Simulation summary

We ran DFT (LDA) on monoclinic Nb-Al-Ga compound Nb<sub>2</sub>AlGa (space group P2/c) and found that its calculated band gap is 0.00 eV. When Zr4S5Se2Te (space group P3m1) is calculated with HSEsol, the calculated band gap is 0.00 eV. When orthorhombic Sc<sub>4</sub>SiSe<sub>2</sub>S (space group Pmmm) is calculated with hybrid DFT (HSE06), the calculated band gap is 0.00 eV. We ran evGW@r²SCAN on cubic barium zirconium oxide (Ba<sub>6</sub>ZrO<sub>8</sub>) (space group Fm-3m) and found that its calculated band gap is 4.27 eV. When monoclinic Li<sub>3</sub>NbS<sub>2</sub>Se<sub>2</sub> (space group Cc) is calculated with hybrid DFT (HSE06) (remark: doubtful: a label or description may not fit the structure that was computed), the calculated band gap is 3.41 eV. When PSeF3 (space group Pmn21) (at 8 GPa) is calculated with r²SCAN+D4, the calculated band gap is 4.02 eV. We ran evGW0@r²SCAN on Zn6STe5 (space group P3m1) (-3% biaxial strain in the (10-10) plane) and found that its calculated band gap is 1.66 eV. We ran rVV10 on monoclinic VOI (space group P2/c) and found that its calculated band gap is 0.00 eV. When tetragonal strontium rhodium cadmium nitride (Sr<sub>2</sub>RhCdN) (space group P4/mmm) (+2% strain applied along the [001] axis) is calculated with DFT-PBEsol, the calculated band gap is 0.00 eV. We ran hybrid DFT (HSE06) on MoPtGa (space group Cmmm) (+2% uniaxial strain along [100]) (remark: doubtful: it relaxed to a cell whose proportions differ from the given one's by over 8%) and found that its calculated band gap is 0.00 eV. We ran hybrid DFT (HSE06) on monoclinic ScInCS (space group P2/m) (under uniaxial strain of +1.5% in the [001] direction, other dimensions fixed) and found that its calculated band gap is 0.00 eV. We ran hybrid DFT (HSE06) on orthorhombic yttrium tantalum oxide (YTaO<sub>4</sub>) (space group Cmc2<sub>1</sub>) (-1.5% strain applied along the [001] axis) and found that its calculated band gap is 5.09 eV. Experimentally, YTaO4 (P2/c) has an optical gap of 5.1 eV (at an unstated temperature, from absorption and luminescence, on a powder).